Computed values

PET-OMAD-S (machine-learned potential) predicts that V3In [Cmcm] (remark: doubtful: it relaxed to a cell whose proportions differ from the given one's by over 8%) has a volume per atom of 15.0 Å³ per atom. DFT (LDA) gives CoCl3 [No. 12] a volume per atom of 18.6 Å³ per atom. DFT-PBEsol gives Co5GaC2 [Immm] (+1% biaxial strain in the (001) plane) a volume per atom of 9.4 Å³ per atom. DFT-PBEsol predicts that ThTeF2 [No. 59] has a volume per atom of 18.9 Å³ per atom. rVV10 gives C4H8N2O2Se [No. 2] a volume per atom of 9.6 Å³ per atom. MACE-MPA-0 (machine-learned potential) gives YWAs3 [No. 11] (biaxial ε∥ = -0.5%, (001) plane) a volume per atom of 30.0 Å³ per atom. DFT-r2SCAN gives In4Sn4Bi3Sb [No. 215] (at p = 1 GPa) a volume per atom of 32.5 Å³ per atom. MACE-MPA-0 (machine-learned potential) predicts that ordered Rb0.5Cs2.5As [No. 156] has a volume per atom of 48.7 Å³ per atom. DFT-PBEsol gives TiMnRuAl [No. 216] (up-up-down-down magnetic structure) a volume per atom of 13.3 Å³ per atom. DFT-r2SCAN predicts that γ-MnS (at p = 1 GPa) (remark: not the ground state) has a volume per atom of 22.2 Å³ per atom. Experiment gives MnS (F-43m) at ambient pressure a volume of 21.95 Å³/atom (diffraction). PET-MAD-S 1.6 (machine-learned potential) predicts that Nb2Rh3 [No. 71] has a volume per atom of 15.4 Å³ per atom. DFT-r2SCAN gives Ti2Mn3Al [No. 65] (remark: doubtful) a volume per atom of 14.3 Å³ per atom. DFT-HSE06 gives BaHOI [No. 186] a volume per atom of 26.6 Å³ per atom. DFT-HSE06 predicts that RuGe2 [No. 140] has a volume per atom of 15.3 Å³ per atom. DFT-HSE06 predicts that V4Fe2NiPtSn4 [No. 82] has a volume per atom of 16.5 Å³ per atom. DFT-r2SCAN gives NbWCo4 [No. 216] a volume per atom of 12.6 Å³ per atom. DFT-r2SCAN gives BaMgCu [No. 129] (biaxial ε∥ = -2%, (001) plane) a volume per atom of 29.9 Å³ per atom. DFT-PBEsol predicts that Li2MoF6 [P312] (-1% biaxial strain in the (0001) plane) has a volume per atom of 11.0 Å³ per atom. As measured, unstrained Li2MoF6 (P42/mnm) has a volume of 11.21 Å³/atom (diffraction). r²SCAN+D3(BJ)-ATM predicts that TiRhPtCu [Pmmm] (at 6 GPa) has a volume per atom of 13.4 Å³ per atom. DFT-r2SCAN gives BaLa2O4 [No. 63] (+0.75% uniaxial strain parallel to [100]) a volume per atom of 18.4 Å³ per atom. PET-MAD-S 1.6 (machine-learned potential) gives Cd3Hg2S4Se [Imm2] a volume per atom of 21.2 Å³ per atom. DFT-r2SCAN gives In6AsN5 [No. 157] a volume per atom of 17.2 Å³ per atom. PET-OMAD-S (machine-learned potential) gives Cd3Be2STe4 [No. 8] a volume per atom of 26.8 Å³ per atom. GAM predicts that Zn3AsCl3 [No. 6] has a volume per atom of 27.8 Å³ per atom. DFT-HSE06 gives KCdCl2Br [No. 123] a volume per atom of 30.1 Å³ per atom. PET-OMat-S (machine-learned potential) predicts that MnFe4Ni3 [No. 5] has a volume per atom of 11.0 Å³ per atom. DFT-PBEsol predicts that Ni2SiO4 spinel (-0.5% uniaxial strain parallel to [111]) has a volume per atom of 9.2 Å³ per atom. As measured, unstrained Ni2SiO4 (Fd-3m) has a volume of 9.30 Å³/atom (293 K, diffraction). r²SCAN+D3(BJ) gives C10H6S2 [No. 2] a volume per atom of 11.1 Å³ per atom. Experiment gives it a volume of 11.80 Å³/atom (298 K, diffraction). DFT-PBEsol gives BaSrNiSbO6 [F-43m] (+2% biaxial strain in the (001) plane) a volume per atom of 12.7 Å³ per atom. DFT-PBEsol gives Sr4ZnCdSi4O2S12 [No. 81] a volume per atom of 22.3 Å³ per atom. DFT-PBEsol predicts that InSnBi [No. 62] (biaxial ε∥ = +1.5%, (010) plane) has a volume per atom of 28.8 Å³ per atom. DFT-PBEsol predicts that VCo3 [No. 221] (biaxial ε∥ = +2%, (111) plane) has a volume per atom of 10.8 Å³ per atom. Measurements on unstrained VCo3 (P6/mmm) find a volume of 11.21 Å³/atom (diffraction).